- aluminum scandium oxide (AlScO3) [#12]: DFT (PBE) formation energy -3.2 eV/atom
- niobium tungsten selenide (NbWSe4) [#187]: PBE+D3(BJ) lattice constant a 3.348 Å, lattice constant c 12.66 Å
- Nb2AsP [#44], v_Nb (q = 0) center (next to 4 As and 2 P), under +2% of biaxial strain in the (001) plane ({001} on the underlying tetragonal axes), 36-atom cell, from the pure elements: DFT (PBE) formation energy 3.8 eV
- tin germanide (SnGe3) [#156], Ge_Sn (q = 0) center (site 1 of 2), 32-atom cell, Sn-rich: DFT-LDA formation energy -0.3 eV
- TiSnS3Se [P3m1], neutral Se-on-Sn antisite, 24-atom cell, from the pure elements: PBE+D3(BJ) formation energy 2.0 eV
- strontium calcium cadmium bromide (Sr3CaCd4Br16), sheet: HSE06 hybrid DFT (remark: doubtful: it includes the strain energy of another functional's geometry) energy of mixing from CaCdBr4 and SrCdBr4 as such sheets 0.802 meV/atom
- (11-20)-oriented MgSnSTe surface [#160], 18.3 Å film: DFT-LDA electron affinity 4.0 eV
- cesium potassium bromide (CsK3Br4) [#229]: HSE06@PBE theoretical band gap 4.9 eV
- CoWMo2Si8 [Immm]: MACE-MPA-0 (machine-learned potential) shear modulus (Hill average) 127.3 GPa, Young's modulus (Hill average) 321.6 GPa, highest zone-centre vibration of the computed cell 397.6 cm⁻¹
- tantalum telluride (TaTe4) [#124], (100)-oriented surface, 13.2 Å film: PET-OMat-S (machine-learned potential) surface energy 0.0 J/m2
- intermetallic LaY [#187]: DFT (PBEsol) lattice constant a 3.616 Å, lattice constant c 5.812 Å, density 5.749 g/cm³, mean distance to the nearest neighbour 3.578 Å, shortest distance between two atoms 3.578 Å
- H2CdO2, P_O center in a sheet, 7.14% P: RPBE net spin moment of the cell 1 μB, largest spin moment on one atom 0.252 μB
- cadmium lead tin sulfide (CdPbSnS3) [#6]: r2SCAN meta-GGA (remark: doubtful: the gap is so narrow that the bands may be inverted) hole mass (harmonic mean over directions) 0.258 m_e
- Sn3SiGe4 [Cm]: r2SCAN meta-GGA lattice constant a 15.60 Å, lattice constant b 4.234 Å, lattice constant c 7.310 Å
- thallium indium iodide (TlInI2), sheet: HSE06 hybrid DFT (remark: doubtful) ionization energy 5.3 eV
- Ge2BiSb3Te8 [#6], sheet, 1 layer: DFT-LDA theoretical smallest direct gap 0.505 eV
- indium gallium aluminum oxide (InGa2AlO6) [#146]: SevenNet-0 (machine-learned potential) formation energy -2.0 eV/atom
- (11-20)-oriented In4GaP3As2 surface [#160], 6.2 Å film: DFT (PBEsol) electron affinity 4.7 eV
- (10-10)-oriented intermetallic AuAgSn2 surface [#164], 14.9 Å film: PET-MAD-S 1.6 (machine-learned potential) surface energy 0.7 J/m2
- tin silicide (SnSi) [#44]: DFT (PBE) formation energy 0.2 eV/atom
- magnesium titanium oxide (MgTiO3) [#12]: rigid-ion Morse (force field) (remark: doubtful: it relaxed to a cell whose proportions differ from the given one's by over 8%) bulk modulus 99 GPa; vs experimental value: MgTiO3 (R-3): bulk modulus 161 GPa (single crystal, high-pressure single-crystal X-ray diffraction)
- hafnium zirconium silicide (HfZrSi2), (010) film, about 11 Å thick (on the ordered crystal's own axes): DFT (PBE) lattice constant a 3.798 Å, lattice constant b 6.958 Å, mean distance to the nearest neighbour 2.574 Å, height between the outermost atoms 9.513 Å
- InGaSeTe [#160], Sb_Te center, 1 in 7: r2SCAN+D3(BJ)-ATM+SOC (remark: doubtful: it includes the strain energy of another functional's geometry) substitution energy 1.2 eV
- SnSi4C5 [#160], v_Si (q = 0) center (site 4 of 4), 40-atom cell: DFT (PBEsol) theoretical widest gap near the Fermi level 0.647 eV, theoretical gap between filled and empty levels 0.000 eV
- gold aluminum selenide (AuAlSe2) [#31], sheet, 2 layers: HSE06@PBE theoretical band gap 1.2 eV
- NiAs-type CrTe: DFT (PBE) volume 23 Å³/atom; vs experimental value: volume 21.31 Å³/atom (diffraction)
- Hg2PBr [#160], Br_P (q = 0) center, 28-atom cell, from the pure elements: DFT (PBE) formation energy -1.8 eV
- monoclinic CaC2-II: DFT (PBEsol) formation energy 0.1 eV/atom; vs experimental value: CaC2 (α): formation enthalpy -62.8 kJ/mol, or -0.217 eV/atom (298 K)
- (11-20)-oriented Si3CGe2 surface [#156], 5.5 Å film: DFT (PBEsol) density of states within about 0.2 eV of the Fermi level 0.402 states/eV per atom
- Ga4TeSeS2 [#156], Sb_Te center, 1 in 4: PBE+D3(BJ) substitution energy 0.9 eV
- intermetallic PtNi3, (111) film, about 8 Å thick, with Al for the outermost Pt: DFT (PBE) density of states within about 0.2 eV of the Fermi level 1.441 states/eV per atom, spin polarisation near the Fermi level -61.55 %, largest spin moment on one atom 0.454 μB
- zincblende InP [#216], v_In (q = 0) center, 32-atom cell: DFT (PBE) (remark: doubtful: the moment doesn't fit the electron count, so bands are partly filled on this k-mesh) net spin moment of the cell 1.889 μB, largest spin moment on one atom 0.197 μB